DFT results

| crystal | space group | case | functional | average volume per atom [Å³/atom] | measured |
|---|---|---|---|---|---|
| NiAgCu2 | P4/mmm | - | PBEsol | 12 | - |
| Li4TeSeO6 | P1 | 2 + 2 superlattice | LDA | 11 | - |
| Mg2SnGeO6 | Cm | 1 + 1 superlattice | SevenNet-l3i5 (machine-learned potential) | 12 | - |
| rock-salt lithium chloride | - | - | WC | 16 | volume = 17.00 Å³/atom (diffraction) |
| ordered PdSi0.5Ge0.5 | P21/c | 2 + 2 superlattice | r2SCAN | 15 | - |
| PbCdSeS | R3m | - | r2SCAN | 25 | - |
| ordered HgSe0.5Te0.5 | P3m1 | - | Stillinger-Weber (force field) | 31 | - |
| MnFeCoNi | Pmmn | 1 + 1 superlattice | PET-OMat-S (machine-learned potential) | 11 | - |
| PdIr | P-6m2 | 1 + 1 superlattice | PBE | 15 | - |
| 3R-tungsten diselenide | - | - | PET-OMat-S+D3(BJ) (machine-learned potential) | 20 | WSe2 (P63/mmc): volume = 20.15 Å³/atom (diffraction) |
| Hf2N (dihafnium nitride) | P42/mnm | - | PBEsol | 15 | - |
| LaTeF | P63mc | - | rSCAN | 28 | - |
| TiPtGe2 | Pmn21 | - | PET-OMAD-S (machine-learned potential) | 16 | - |
| InBN2 | P3m1 | - | MACE-MPA-0 (machine-learned potential) | 11 | - |
| SrH2 | Fm-3m | - | r2SCAN+D3(BJ) | 17 | SrH2 (Pnma): volume = 14.93 Å³/atom (293 K, diffraction) |
| TaWCN | P3m1 | 4 + 4 superlattice | LDA | 13 | - |
| ordered PbSnSTe0.5Se0.5 | Pm | 1 + 1 superlattice | PBE | 29 | - |
| hexagonal antiperovskite Ba3NBi | - | - | PET-OMat-S+D3(BJ) (machine-learned potential) | 34 | - |
| SrZnNF | P4/nmm | - | PET-MAD-S 1.6 (machine-learned potential) | 14 | - |
| Sn6SiGe | P-4m2 | 1 + 1 superlattice | PET-MAD-S 1.6 (machine-learned potential) | 32 | - |
| ordered Zn0.25Cd0.25Hg0.5S | P3m1 | 2 + 2 superlattice | Stillinger-Weber (force field) | 24 | - |
| BaSrHfZrO6 | P4mm | 1 + 1 superlattice | PBE | 15 | - |
| ZnMnSeS | P3m1 | 4 + 4 superlattice | PET-OMat-S (machine-learned potential) | 23 | - |
| ordered In0.5Ga0.5N | P3m1 | - | MACE-MPA-0+D3(BJ) (machine-learned potential) | 13 | - |